At the PET-OMat-S (machine-learned potential) level, monoclinic Ga4TeSeS2 (space group Pm, no. 6) shows a cell volume per atom of 27 A^3/atom.

At the PET-OMAD-S (machine-learned potential) level, Li3Al2Bi2 (space group C2/m) (-2.4% biaxial strain in the (100) plane) shows a cell volume per atom of 22 A^3/atom.

According to RPBE, Ag2CuSn (space group Pmm2) has a cell volume per atom of 19 A^3/atom.

At the PBE level, tetragonal Hf3ZrO8 (space group P-4m2, no. 115) (-2.4% biaxial strain in the (001) plane) shows a cell volume per atom of 11 A^3/atom.

When CaTe (Fm-3m) is measured, the volume is 31.93 Å³/atom (diffraction). At the PBEsol level, NaCl-type calcium telluride shows a cell volume per atom of 31 A^3/atom.

At the PBEsol level, monoclinic ZrTi2PdSi4 (space group Pm, no. 6) (+3% uniaxial strain along [010]) shows a cell volume per atom of 16 A^3/atom.

At the PBEsol level, rhombohedral LaYGa2O6 (space group R32, no. 155) (+2% uniaxial strain along [0001]) shows a cell volume per atom of 11 A^3/atom.

At the PBEsol level, monoclinic RuPdGeSi (space group P21, no. 4) shows a cell volume per atom of 14 A^3/atom.

According to PBE+D3(BJ), orthorhombic InB3N3Sb (space group Pmm2, no. 25) (at 6 GPa) has a cell volume per atom of 15 A^3/atom.

At the PBEsol level, Tl8C4Te2SeS (space group R3m) (-2% biaxial strain in the (11-20) plane) shows a cell volume per atom of 24 A^3/atom.

At the MACE-MPA-0 (machine-learned potential) level, cubic SrBaZr2O6 (space group Fm-3m, no. 225) shows a cell volume per atom of 15 A^3/atom.

At the r2SCAN level, cubic KLaHfTiO6 (space group F-43m, no. 216) (at 4 GPa) shows a cell volume per atom of 13 A^3/atom.

According to PBE, monoclinic ScAl4BN6 (space group Cm, no. 8) (at 3 GPa) has a cell volume per atom of 10 A^3/atom.

According to MACE-MPA-0 (machine-learned potential), tetragonal LaRu2Ge2 (space group I4/mmm, no. 139) (-2% biaxial strain in the (110) plane) has a cell volume per atom of 19 A^3/atom.

Experimentally, Zn (P63/mmc) has a volume of 15.21 Å³/atom (diffraction). At the PBE+D3 level, Zn (space group R-3m) shows a cell volume per atom of 15 A^3/atom.

Experiment gives ZnSnAs2 (I-42d) at ambient pressure a volume of 25.04 Å³/atom (diffraction). At the PET-OMat-S (machine-learned potential) level, chalcopyrite zinc tin arsenide (at 3 GPa) shows a cell volume per atom of 25 A^3/atom.

According to SevenNet-0 (machine-learned potential), CuAu-ordered InGaSb2 (space group P-4m2, no. 115) has a cell volume per atom of 33 A^3/atom.

In the lab, CaTiO3 (Pnma) at ambient pressure shows a volume of 11.18 Å³/atom (298 K, diffraction). According to PBEsol, cubic calcium titanate (space group Pm-3m, no. 221) (at 3 GPa) has a cell volume per atom of 11 A^3/atom.

As measured, HfCo (Pm-3m) has a volume of 15.84 Å³/atom (diffraction). According to r2SCAN, B2 HfCo (space group Pm-3m, no. 221) (remark: not the ground state) has a cell volume per atom of 16 A^3/atom.

At the PBEsol level, cubic Mn3InC (space group Pm-3m, no. 221) (no spin) shows a cell volume per atom of 11 A^3/atom.

At the r2SCAN level, W3CrO12 (space group Pmm2) shows a cell volume per atom of 14 A^3/atom.

According to PBE, tetragonal Na3Cl2Br (space group I4/mmm, no. 139) has a cell volume per atom of 25 A^3/atom.

At the PBEsol level, cubic Sr2MgOsO6 (space group Fm-3m, no. 225) shows a cell volume per atom of 12 A^3/atom.

At the SevenNet-0 (machine-learned potential) level, CoAgRu (space group I4mm) shows a cell volume per atom of 14 A^3/atom.